Computed values

InAlGa2N3P (Pm, No. 6), -3% (001) biaxial strain, out-of-plane dimension fixed
functional: DFT (r2SCAN)
remark: doubtful: the gap is so narrow that the bands may be crossed or inverted
calculated band gap: 0.1 eV

Au2ZnSnS4 (I-42m, No. 121), fixed Au2ZnSnSe4 cell
functional: DFT (r2SCAN)
mean distance to the nearest neighbour: 2.531 Å
mean distance from the S site to its 4 nearest neighbours: 2.569 Å

SnGe (F-43m)
functional: GFN1-xTB (tight binding)
volume: 28 Å³ per atom

Ga2AlAs3 (I-4m2, No. 119)
functional: DFT (LDA)
volume: 22 Å³ per atom

HfZrSn2O8 (P2, No. 3)
functional: TPSS
calculated band gap: 3.3 eV

TaWTi6C8 (P2/m)
functional: PW91
calculated band gap: 0.0 eV

TaWTi2N4 (P3m1, No. 156), under uniaxial strain of +0.8% in the [0001] direction
functional: CHGNet 0.3.0 (machine-learned potential)
energy relative to the unstrained cell: 0.708 meV/atom
uniaxial stress, positive in tension: 2.814 GPa

PbMgSeTe (P3m1, No. 156)
functional: GW (G0W0 from PBE)
calculated band gap: 1.4 eV

willemite-II trisilicon tetranitride, strained +2.25% in shear between [001] and [110]
functional: DFT (LDA)
energy relative to the unstrained cell: 3.274 meV/atom
shear stress: 4.928 GPa

Sc7AlN8 (C2/m, No. 12), under uniaxial strain of +0.5% in the [010] direction
functional: DFT-PBEsol
volume: 11 Å³ per atom

BaSc2TiO6 (R32, No. 155)
functional: DFT (LDA)
remark: doubtful: it includes the strain energy of another functional's geometry
energy of formation: -3.4 eV per atom

Ba2TiSnO6 (P4mm, No. 99), -2% (001) biaxial strain
functional: DFT-PBE
lattice constant a: 5.667 Å
lattice constant c: 4.302 Å
density: 6.459 g/cm³
mean distance to the nearest neighbour: 2.132 Å
shortest distance from Ba to its first shell of neighbours: 2.834 Å
longest distance from Ba to its first shell of neighbours: 3.009 Å

SnCdSeTe (Pm), on the lattice of SnGeSeTe
functional: rVV10
mean distance to the nearest neighbour: 2.871 Å
mean distance from the Cd site to its 3 nearest neighbours: 2.870 Å

TiSiO4 (titanium orthosilicate) (P-6m2, No. 187), under uniaxial strain of +0.5% in the [11-20] direction
functional: GLLB-SC
calculated smallest direct gap: 6.303 eV

Ru2SiO (P-6m2, No. 187)
functional: DFT-PBE
density of states within about 0.2 eV of the Fermi level: 0.946 states/eV per atom

alpha-cristobalite SiO2 (P43212), -2% uniaxial strain along [110]
functional: PBE+D4
calculated smallest direct gap: 5.459 eV
observed: unstrained SiO2 (P42/mnm): optical gap = 8.75 eV (single crystal, 290 K, optical absorption threshold)

B2 nickel monoaluminide, at 2.5 gigapascals
functional: DFT (LDA)
volume: 11 Å³ per atom
observed: NiAl (Pm-3m) at ambient pressure: volume = 11.96 Å³/atom (diffraction)

ZnGaS2Cl (P2/m, No. 10), at 3 gigapascals
functional: PET-OMAD-S (machine-learned potential)
volume: 19 Å³ per atom

TiSiC2 (Cm)
functional: HSE06+D3(BJ)
calculated smallest direct gap: 1.700 eV

RbKNb2O6 (P4/mmm, No. 123), under uniaxial strain of +0.8% in the [001] direction
functional: DFT-PBEsol
remark: doubtful
hole mass (harmonic mean over directions): 1.484 m_e

Cd2SeTe (P3m1, No. 156)
functional: DFT-PBE
energy of formation: -0.5 eV per atom

MoGeSi (Cmmm, No. 65), under uniaxial strain of -1.2% in the [001] direction
functional: PET-MAD-S 1.6 (machine-learned potential)
volume: 14 Å³ per atom

Sr2YInTe5 (Cmc21)
functional: PET-OMAD-S (machine-learned potential)
remark: without LO-TO splitting
top optical phonon: 203 cm⁻¹

L12 NbZn3
functional: optB88-vdW
elastic constant C44: 83.70 GPa
Poisson's ratio (Hill average): 0.259
longitudinal speed of sound in a polycrystal: 5.229 km/s
transverse speed of sound in a polycrystal: 2.982 km/s
elastic Debye temperature: 396.5 K